First-principles data

Q: What does DFT-LDA give for Ge2Al2Se5 (P-3m1, #164) (remark: doubtful: it includes the strain energy of another functional's geometry)?
A: The formation energy per atom is -0.50 eV/atom.

Q: What does GGA-PBE give for ordered TlBr0.5I0.5 (P4/mmm, #123)?
A: The formation energy per atom is -0.84 eV/atom.

Task: estimate the GGA-PBE result for WMoC (I-4m2) (remark: doubtful: it includes the strain energy of another functional's geometry).
Answer: formation energy per atom -0.08 eV/atom

Task: estimate the r²SCAN result for Ba2H3NSe6 (P-62m, #189).
Answer: formation energy per atom -0.61 eV/atom

Task: estimate the PET-OMat-S (machine-learned potential) result for zinc monosulfide (P63/mmc, #194).
Answer: formation energy per atom -0.48 eV/atom
Measurements on ZnS (F-43m) find a formation enthalpy of -206.1 kJ/mol.

Q: What does r²SCAN give for Ir4ZrSc (F-43m, #216) (remark: doubtful: it includes the strain energy of another functional's geometry)?
A: The formation energy per atom is -0.79 eV/atom.

Task: estimate the PET-MAD-S 1.6 (machine-learned potential) result for In2Li2SeS3 (C2, #5).
Answer: formation energy per atom -1.13 eV/atom

Q: What does MACE-MPA-0 (machine-learned potential) give for Al3N2As (Imm2, #44)?
A: The formation energy per atom is -0.95 eV/atom.

Q: What does DFT-LDA give for AlBNAs (Pmm2, #25)?
A: The formation energy per atom is -0.51 eV/atom.

Task: estimate the r²SCAN result for stannous sulfide (P63/mmc, #194) (remark: doubtful: it includes the strain energy of another functional's geometry).
Answer: formation energy per atom -0.30 eV/atom
In the lab, SnS (Pnma) shows a formation enthalpy of -100 kJ/mol, or -0.518 eV/atom (298 K).

Task: estimate the LAK result for antiperovskite InLa3C (remark: doubtful: it includes the strain energy of another functional's geometry).
Answer: formation energy per atom -0.45 eV/atom

Task: estimate the DFT-LDA result for VAlCu4O6 (F222, #22) (remark: doubtful: it includes the strain energy of another functional's geometry).
Answer: formation energy per atom -1.62 eV/atom

Task: estimate the r²SCAN result for perovskite calcium manganese oxide (Pnma, #62) (magnetic ordering: ferromagnetic).
Answer: formation energy per atom -2.64 eV/atom
In experiments on CaMnO3 (Pnma), the formation enthalpy is -1238 kJ/mol (powder).

Task: estimate the PET-OMAD-S (machine-learned potential) result for InGa2NAs2 (P3m1).
Answer: formation energy per atom 0.00 eV/atom

Task: estimate the DFT-LDA result for Mn2CrSi (Fm-3m, #225) (remark: doubtful: it includes the strain energy of another functional's geometry).
Answer: formation energy per atom -0.40 eV/atom

Task: estimate the GGA-PBEsol result for Mg2Zn3Se2Te3 (R3m).
Answer: formation energy per atom -0.61 eV/atom